Benchmark for Pb2MnO4 (P-421c)

Lattice constant a: expt.: 12.773 Å (diffraction) | calculated: r2SCANh 12.87 Å; HSE06+D3 12.69 Å; HSE06 12.93 Å; PBE0 12.92 Å; HSEsol 12.73 Å; revPBE 13.25 Å; r2SCAN 12.89 Å; PBEsol 12.76 Å; rev-vdW-DF2 12.86 Å; PBE 13.06 Å; optB86b-vdW 12.82 Å; vdW-DF2 13.31 Å; r2SCAN0 12.84 Å; LDA 12.56 Å
Lattice constant c: expt.: 5.142 Å (diffraction) | calculated: PBE 5.197 Å; HSE06 5.116 Å; r2SCAN 5.128 Å; r2SCAN+rVV10 5.103 Å; revTPSS 5.14 Å; PBEsol 5.117 Å; rVV10 5.221 Å; BLYP 5.277 Å; PBE0 5.114 Å; PBE+D3 5.161 Å; r2SCAN0 5.079 Å; LDA 5.061 Å; B3LYP 5.192 Å; r2SCAN+D3 5.113 Å
Volume: expt.: 14.98 Å³/atom (diffraction) | calculated: PBEsol 14.87 Å³/atom; revTPSS 15.08 Å³/atom; r2SCAN0 14.94 Å³/atom; PBE+U 16.05 Å³/atom; B3LYP 16.08 Å³/atom; revPBE+D3 15.21 Å³/atom; rev-vdW-DF2 15.25 Å³/atom; PBE0 15.25 Å³/atom; PBE 15.83 Å³/atom; LDA 14.26 Å³/atom; r2SCAN 15.21 Å³/atom; MS2 14.96 Å³/atom; HSE06 15.28 Å³/atom; r2SCAN+D3 14.94 Å³/atom